We ran r²SCAN+SOC on electron transport in tetragonal Cu$_2$MgO$_4$ (#88) (remark: The undoped crystal's own electrons and holes change the coefficient by 10 μV/K or more up to 10¹⁹ per cm³ at 900 K, and the second set's often at heavier doping and lower temperature too. Those values hang on the gap, and on giving electrons and holes the same relaxation time. r2SCAN usually makes a gap too narrow) and found that its maximum power factor per unit relaxation time (PF/τ) at 300 K is 6.5 ×10¹⁰ W/(m K² s), its maximum power factor per unit relaxation time (PF/τ) at 600 K is 16 ×10¹⁰ W/(m K² s) and its maximum power factor per unit relaxation time (PF/τ) at 900 K is 25 ×10¹⁰ W/(m K² s).

We ran r²SCAN+rVV10 on V2O5 (Pnma) and found that its frequency of the highest phonon mode is 1104 cm⁻¹, its frequency of the highest longitudinal optical (LO) mode at the Γ point is 1104 cm⁻¹, its phonon band centre is 419 cm⁻¹, its first-moment Debye temperature is 805 K, its width of the widest forbidden frequency range between phonon bands is 95 cm⁻¹ and its zero-point vibrational energy is 78.0 meV/atom.

We ran r²SCAN+U+rVV10 on LiAgMnI4 (I-4) (remark: without LO-TO splitting) and found that its top zone-centre optical mode is 305 cm⁻¹.

When orthorhombic SrVO$_3$Cl (#62) is calculated with DFT-r2SCAN, the root-mean-square displacement of Sr along one axis at 0 K is 0.045 angstrom, the root-mean-square displacement of V along one axis at 0 K is 0.040 angstrom, the root-mean-square displacement of O along one axis at 0 K is 0.061 angstrom and the root-mean-square displacement of Cl along one axis at 0 K is 0.058 angstrom.

When tetragonal LiOH (#129) is calculated with DFT-HSE06, the high-frequency dielectric constant is 2.16, the refractive index is 1.47, the birefringence δ is 0.020, the reflectance R (hν < E$_g$) is 0.036 and the α$_e$ is 1.70 Å³ per formula unit. As measured, LiOH (P4/nmm) has a refractive index of 1.464 (at 589 nm).

When TiVO3 (R3c) is calculated with r²SCAN+U, the root-mean-square displacement of Ti along one axis at 0 K is 0.039 angstrom, the root-mean-square displacement of V along one axis at 0 K is 0.038 angstrom and the root-mean-square displacement of O along one axis at 0 K is 0.053 angstrom.

We ran r²SCAN+rVV10 on tetragonal Ag$_2$ScAlTe$_4$ (#82) and found that its Ag-projected mean phonon frequency is 76 cm⁻¹, its Sc-projected mean phonon frequency is 208 cm⁻¹, its Al-projected mean phonon frequency is 276 cm⁻¹ and its Te-projected mean phonon frequency is 102 cm⁻¹.

When electrons in ZnTiF6 (R-3) is calculated with HSE06+SOC (remark: The electrons are so heavy that they may hop rather than move in bands, which the calculation assumes), the 600 K Seebeck coefficient when doped to 1e+18 carriers per cubic centimeter is -893 μV/K, the 600 K Seebeck coefficient when doped to 1e+19 carriers per cubic centimeter is -694 μV/K, the 600 K Seebeck coefficient when doped to 1e+20 carriers per cubic centimeter is -496 μV/K and the 600 K Seebeck coefficient when doped to 1e+21 carriers per cubic centimeter is -297 μV/K.